| formula | space group | case | theory | remark | result | expt. |
|---|---|---|---|---|---|---|
| monoclinic Ga2S3 | Cc | Br at the S position (Br_S) (site 3 of 3), 1 in 18 | PBE | - | a-axis length 11.54 Å; lattice constant b 6.646 Å; c-axis length 7.156 Å; mean dopant-site bond length (CN = 2) 2.503 Å; change in average atomic volume 2.972 % | - |
| Sn2NBr | Pmn2_1 | - | revPBE+D3(BJ) | - | electron band mass 0.25 m₀ | - |
| TiNiGe | Pnma | neutral H interstitial, 24-atom cell, from the pure elements | vdW-DF2 | doubtful: it includes the strain energy of another functional's geometry | formation energy E_f 0.6 eV | - |
| MoRu | Pm-3m | - | PBEsol | - | net spin moment 0.3 Bohr magnetons per atom | - |
| WGe2SiO8 | Cmm2 | - | PBE | - | electronic density of states near the Fermi level (within about 0.4 eV) 0.238 states/eV per atom | - |
| Cd2SnPb2S5 | R3m | - | PBEsol | - | a-axis length 4.021 Å; c-axis length 48.91 Å; volumetric mass density 6.679 g/cc; average nearest-neighbor distance ⟨dNN⟩ 2.797 Å; shortest nearest-neighbor distance 2.730 Å | - |
| TiHfSi2 | - | slab cut parallel to the (010) plane, about 10 Å thick (on the ordered crystal's own axes), with Nb for the outermost Hf | PBE | - | net spin moment 0.1 Bohr magnetons per atom | - |
| ZnGeS3 | - | sheet | PBE+D3(BJ) | doubtful | workfunction 6.6 eV | - |
| rhombohedral Bi2Se3 | R-3m | sheet, 3 layers | HSE06 | - | calculated band gap 0.8 eV | Bi2Se3 (tetradymite-type layered, R-3m): optical gap = 0.82 eV (few layers, film, 2 layers, optical absorption) |
| monoclinic GaInO3 (001) surface | - | 5.9 Å film | rev-vdW-DF2 | - | EA 6.1 eV | - |
| Mg3CaO8 | R-3 | - | LDA | - | a-axis length 6.914 Å; c-axis length 8.532 Å | - |
| GeCrTe3 | - | 2D sheet | PBE | - | maximum spin magnetic moment on a single atom 2.849 μ_B | - |